Simulation summary

PET-OMat-S (machine-learned potential) gives SnSrPCl (space group R3m, #160) (remark: doubtful: it relaxed to a cell whose proportions differ from the given one's by over 8%) a volume of 33.1 Å³/atom.
GGA-PBEsol gives Pb2Si3 (space group Cm, #8) (remark: doubtful) a density of states N(E) averaged over approximately EF ± 0.2 eV of 0.081 states/eV per atom.
LDA predicts that AgLaSTe (space group P21/c, #14) (+1.6% biaxial strain in the (010) plane) has an energy relative to the unstrained structure of 4.095 meV/atom and a half-trace of the in-plane stress tensor (compression negative) of 1.651 GPa.
PET-OMat-S (machine-learned potential) gives PtHf4C4Sn (space group P3m1, #156) an elastic modulus C44 of 22.29 GPa, a νH of 0.392, a speed of sound (longitudinal, polycrystalline) of 4.046 km/s, an isotropic aggregate VS of 1.704 km/s and a Debye temperature from elastic constants of 220.1 K.
PET-MAD-S 1.6 (machine-learned potential) gives Sn3Sb4 (space group P63/m, #176) (remark: without LO-TO splitting) a highest Γ-point phonon frequency of 179 1/cm.
GGA-PBE gives GaCsOS (space group Pmm2, #25) (remark: doubtful: it includes the strain energy of another functional's geometry) a ΔEf of -1.07 eV per atom.
MACE-MPA-0+D3(BJ) (machine-learned potential) predicts that KSbS2 (space group R-3m, #166) has a bulk modulus of 43 GPa.
rev-vdW-DF2 gives TaWSe4 (space group P-6m2) (+3% biaxial strain in the (0001) plane) a unit cell dimension a of 3.477 Å, a cell length c of 12.83 Å, a crystal density of 8.413 g/cm³, a ⟨dNN⟩ of 2.598 Å, a minimum first-shell distance around Se of 2.583 Å and a first-shell Se bond distance (max.) of 2.613 Å. In the lab, unstrained W0.50Ta0.50Se2 (alloy, CdCl2 type, R-3m) shows a density of 8.999 g/cm³ (powder, X-ray density).
GGA-PBEsol gives CdMn5Te (space group P4/mmm, #123) a density of states N(E) averaged over approximately EF ± 0.4 eV of 0.885 states/eV per atom and a largest atomic spin magnetic moment of 3.120 μ_B.
GGA-PBE gives HfTaC2 (space group P-3m1, #164) a density of states N(E) averaged over approximately EF ± 0.2 eV of 0.290 states/eV per atom, an average Fermi velocity of 5.967 10⁵ m/s, a direction-averaged Drude plasma frequency of 4.897 eV, an in-plane Drude plasma frequency of 4.916 eV, an intraband plasma energy for polarisation parallel to the c axis of 4.859 eV and a product of resistivity and electron mean free path, averaged over directions of 13.06 10⁻¹⁶ Ω m².
MACE-MPA-0 (machine-learned potential) predicts that MnCuSb (space group I-4m2, #119) (+2% biaxial strain in the (100) plane, other dimensions held) has an energy relative to the unstrained structure of 6.245 meV/atom and a half-trace of the in-plane stress tensor (compression negative) of 2.553 GPa.
GGA-PBEsol predicts that β-AlLi (space group Fd-3m, #227) (at 7.5 GPa) has a density of states N(E) averaged over approximately EF ± 0.2 eV of 0.163 states/eV per atom and an average Fermi velocity of 5.358 10⁵ m/s.
GGA-PBEsol predicts that Sr2ZrHfO6 (space group P4/mmm) has a crystal density of 6.425 g/cm³, a ⟨dNN⟩ of 2.230 Å, a unit cell dimension a of 4.119 Å, a cell length c of 8.239 Å and a mean Hf-site bond distance (CN = 6) of 2.059 Å.
GGA-PBEsol predicts that a sheet of Pb2SSe (+4% uniaxial strain along a shortest lattice vector) (remark: doubtful) has an ionization potential of 4.36 eV.
GFN1-xTB (tight binding) predicts that ordered Sn0.2Si0.8C (space group I-4m2, #119) (+1.12% shear strain between [110] and [001]) has an electron effective mass of 0.44 mₑ.
revPBE gives MnMo3P4 (space group P-6m2) (at 7.5 GPa) a calculated VBM–CBM gap of 0.00 eV.
rVV10 predicts that Ga2NP (space group P-6m2, #187) has a volume of 20.8 Å³/atom.
LDA gives As2S3 (space group P-1, #2) (-2.25% uniaxial strain along [100]) (remark: doubtful: it includes the strain energy of another functional's geometry) an energy relative to the unstrained structure of 1.118 meV/atom.
GGA-PBE predicts that Ni6PtMn (space group P4/mmm, #123) (on the lattice of MnFeNi6) has a density of states N(E) averaged over approximately EF ± 0.2 eV of 1.517 states/eV per atom, a spin polarization ratio near the Fermi energy of -21.79 % and a largest atomic spin magnetic moment of 2.869 μ_B.
GGA-PBE predicts that ZnScInO4 (space group R3m, #160) (-1.6% biaxial strain in the (11-20) plane) (remark: doubtful) has a mh* (harmonic average over directions) of 2.014 mₑ.
revPBE gives Mn3Ba2As2O2 (space group I-4m2, #119) (-3% uniaxial strain along [110], other dimensions held) (remark: doubtful) a spin polarization ratio near the Fermi energy of -47.53 %.
GGA-PBE predicts that ordered GaP0.25As0.75 (space group Amm2, #38) has a calculated VBM–CBM gap of 0.43 eV. In experiments on GaP0.25As0.75 (alloy, F-43m), the band gap is 1.72 eV (film, photoluminescence).
GLLB-SC predicts that ordered Ge0.125Si0.875C (space group P3m1, #156) has a calculated VBM–CBM gap of 3.30 eV.
MS2 gives a sheet of TaSnS3Se a density of states N(E) averaged over approximately EF ± 0.2 eV of 0.398 states/eV per atom.